crystal, symmetry, system, method, remark, result, experiment
"rearranged form of fluorinated rutile TiO2(110), with terminal F and bridging F, after replacing 1.7 O per nm² by 2 F each", -, "removal of one surface atom as TiF4(g), 1.15 nm² cell", RPBE//r2SCAN+rVV10, "not checked against measurements; a rebuilt layer, which a real surface needn't reach; an upper bound; sensitive to the slab's thickness", "energy of removal at the most favourable site found, using surface ligands where any are needed 0.34 eV", -
cluster of 4 Ru atoms on the clean W termination of WC(0001), -, "most stable configuration found, no reaction with the surface", r2SCAN+rVV10, "this method missed its lab check; a larger cell may hold a lower, longer shape", per-atom dissociation energy of the supported cluster into isolated adatoms 0.24 eV; energy required to detach a single atom from the cluster onto the bare surface as an isolated adatom 0.27 eV; per-atom energy with the bulk metal as zero 0.46 eV; E_b/n relative to isolated gas-phase atoms (positive = bound) 6.21 eV; dissociation energy into adsorbed 2-atom and 2-atom clusters 0.52 eV, -
C4H8NO4⁺ = C4H7NO4 + H⁺ in aqueous solution, -, "ligand, in any protonation state: L-aspartate", ωB97M-V/SMD//B3LYP-D4 with 12 explicit outer waters, the method's mean absolute error on like measurements is 1.1 log units, −log K_a at 25 °C 3.2; Δ_rG⦵(25 °C) 18.1 kJ/mol, -
Pt(111) with adsorbed AlH2(N(CH3)3), -, -, rev-vdW-DF2, "a pose with a barely broken bond is lower; some starts fell apart, so it may be short-lived", Al–N bond distance in the adsorbate 1.92 angstrom; C–N bond distance in the adsorbate 1.50 angstrom; Al–C bond distance in the adsorbate 2.50 angstrom; Al–H bond distance in the adsorbate 1.57 angstrom, -
gaseous RhF(OH)⁻, -, "triplet, anion of: fluoro(hydroxo)rhodium", B2GP-PLYP-D3(BJ)//ωB97X-D3(BJ), "the singlet is spin-contaminated, so the true gap is probably about twice this", triplet-to-singlet electronic energy change 0.48 eV, -
gas-phase reaction SiCl3N(C(CH3)(NCH(CH3)2))(CH(CH3)2) → CH3CH(CH3)NC(CH3)NC(CH3)CH3 + SiHCl3, -, -, r2SCAN+rVV10//PBE0-D3(BJ), not checked against measurements, "heat of reaction, ΔH, at 298 K 165.2 kJ/mol", -
the aqueous cleavage of the Ge-H bond of GeH(GeH3)2-H (a cluster model of germanium) by HF2⁻, -, "4 further explicit waters, etchant at 1 mol/L, direct path with no adduct", LC-ωPBE-D3(BJ)/SMD//B3LYP-D4, this method missed its lab check, complexation free energy at 25 °C (reactant complex minus separated reactants) 25.4 kJ/mol; free energy barrier measured from the isolated reactants at 25 °C for forming Ge–F and breaking Ge–H with H transfer 137.3 kJ/mol; ΔG_PC relative to isolated reactants (T = 25 °C) 26.0 kJ/mol, -
gas-phase reaction WOBr4 → WOBr3 + Br, -, -, a collision-limit estimate on ωB97M-V//PBE0-D3(BJ) with Lindemann falloff, not checked against measurements, "common logarithm of an upper bound to k in s⁻¹ at 300 °C, N2 bath gas at 100 Pa -0.5", -
Y-doped polar orthorhombic Hf0.5Zr0.5O2 (Pca2₁) with Y on 12.5% of cation sites and charge-compensating vacancies on 3.12% of O sites, -, "(111) thin film under 0% epitaxial strain, equal biaxial, one Hf14Zr14Y4O62 SQS supercell, single-domain, Cartesian 1 along the longest lattice vector of the polar cell, 3 along +P with fluorite as the zero of polarization", r2SCAN, not checked against measurements, piezoelectric tensor component e33 -0.45 C m⁻²; piezoelectric tensor component e31 -0.19 C m⁻²; piezoelectric tensor component e32 -0.99 C m⁻²; piezoelectric tensor component e15 0.17 C m⁻²; piezoelectric tensor component e24 0.72 C m⁻², -
Ni_4 cluster on bare TaN(100) with a distorted cubic structure of the substrate, -, without surface reaction, RPBE, "the same calculation in r2SCAN+rVV10 missed its lab check; a much lower form may have been missed; the heaped form may be barely stable, or a saddle; a soft, vacancy-free slab, unlike the real crystal; the flat form isn't level", energy of the heaped or upright form less the flat-lying form 0.53 eV, -
monoclinic hafnium dioxide, "P21/c, monoclinic", "interstitial tantalum atom (Ta_i), total magnetic moment 1 μB for q = +4 and 0 μB for q = +3", r2SCAN, the spin is unsure, "generalized coordinate change ΔQ, charge states +4/+3 1.85 amu^½ Å; maximum ionic displacement between the +4 and +3 charge states 0.10 angstrom", -
D022 vanadium trialuminide, -, -, r2SCAN+rVV10//rev-vdW-DF2, -, E_f -0.34 eV atom⁻¹, "formation enthalpy = -111 kJ/mol (at 298 K, by calorimetry)"
gaseous di-sec-butylamine (HNsBu2), -, "C atom (bonded to 3 H and C; the 3rd highest in binding energy of 3 such; one of 2 alike), one molecule in free space", r2SCAN on r2SCAN+rVV10 geometries, -, "C Bader charge (ground state) 0.06 e; Bader charge on core-ionised C, counting the hole's positive charge -1.08 e; full span of initial-state C 1s XPS shifts within the set of like atoms (highest − lowest) 0.15 eV", -
"wurtzite AlN with 41.7% Sc on the cation sublattice, the Sc atoms filling neighboring basal planes in turn", -, "Al28Sc20N48 periodic cell, no epitaxial constraint, relaxed lattice", HSE06, -, longitudinal acoustic velocity along c (open circuit) 8.95 km/s, -
cleavage of the Fe(CO)3(PH3)–CO bond in gas-phase Fe(CO)4(PH3), -, -, PBE0-D3(BJ)//ωB97X-D3(BJ), not checked against measurements; the double hybrid and the other functionals disagree; a ground state's spin is unsure, BDE at 0 K 1.53 eV, -
the intrinsic stacking fault on (111) in a random zinc-blende Cd0.25Zn0.75Te alloy, -, without segregation, PBEsol on r2SCAN geometries, the same calculation in r2SCAN missed its lab check, γ_SF 17.2 mJ/m², -
P42/nmc-phase ZrO2 with 6.25% Si cation substitution and uncompensated vacancies on 3.12% of the O sites, -, "zero pressure, one Zr30Si2O62 SQS", HSE06 on r2SCAN+rVV10 geometries, not checked against measurements, calculated electronic band gap (counting any defect levels) 2.01 eV, -
gas-phase reaction TaI4 → TaI3 + I, -, -, CCSD(T)//PBE0-D3(BJ), -, bond-breaking enthalpy at 298 K 302.4 kJ/mol, -
gas-phase dissociative ionization e⁻ + EtCHO → CH2CHO + CH3⁺ + 2 e⁻, -, parent molecule: propanal, ωB97M-V//ωB97X-D3(BJ), -, minimum energy thermochemically required for the reaction at 0 K 13.28 eV, -
substitutional Ti at the Ir site 0.3 Å below the Al/Ir-terminated IrAl(110) surface, -, -, rev-vdW-DF2, this method missed its lab check on pure metals, "ΔE_sub (Ti from Ti(s), Ir to Ir(s)) 0.28 eV; segregation energy relative to the equivalent site 4.4 Å below the surface (negative if this site is favored) -1.26 eV", -
CCCH2CH2CCCH2CH ring adsorbed on Ru(0001), -, -, rev-vdW-DF2, -, Bader charge on the adsorbate (net) -1.04 e; adsorption-induced work function change at a coverage of one adsorbate per 1.02 nm² -0.92 eV; wavenumber of the stiffest harmonic adsorbate mode 3013 cm-1, -
CH3N(C)CH2 adsorbed on the Ir (111) facet, -, -, rev-vdW-DF2, this method missed its lab check, formation energy w.r.t. CH4(g) + NH3(g) + H2(g) 2.58 eV, -
reaction Ti(N(CH3)2)2Cl2* + H* → Ti(N(CH3)2)Cl2* + HN(CH3)2* on Si-terminated C54-TiSi2(111), -, -, r2SCAN+rVV10//rev-vdW-DF2, the same calculation in rev-vdW-DF2 missed its lab check, E_a relative to separately adsorbed reactants 1.37 eV, -
gas-phase dissociative ionization e⁻ + ZrCl3(NEt2) → ZrCl2(NEt2)⁺ (rearranged) + Cl + 2 e⁻, -, -, B2GP-PLYP-D3(BJ)//ωB97X-D3(BJ), not checked against measurements, minimum energy thermochemically required for the reaction at 0 K 11.51 eV, -